DFT results

When Ag2Li2ZrO4 [No. 12] is calculated with r²SCAN+D3(BJ)-ATM, the mean electronic relative permittivity is 4.625 and the long-wavelength refractive index (mean over directions) is 2.151.
We ran DFT (LDA) on D019 Fe3Sn ([11-20]–[0001] shear strain: +1.8%) and found that its net moment is 1.83 μB per atom. Experimentally, unstrained Fe3Sn (P63/mmc) has a saturation moment per atom of 1.7 μB (single crystal, 2 K, SQUID magnetometry).
When Cu5Si [No. 189] is calculated with DFT (PBEsol), the density of states within about 0.2 eV of the Fermi level is 0.314 states/eV per atom, the shear modulus (Hill average) is 57.41 GPa, the Young's modulus (Hill average) is 154.8 GPa, the elastic constant C11 is 244.8 GPa, the elastic constant C12 is 154.5 GPa and the elastic constant C13 is 107.8 GPa.
We ran DFT (r2SCAN) on ScPt2Al [No. 194] (fixed ScPt2Sn cell) and found that its mean distance to the nearest neighbour is 2.731 Å and its mean distance from the Al site to its 6 nearest neighbours is 2.670 Å.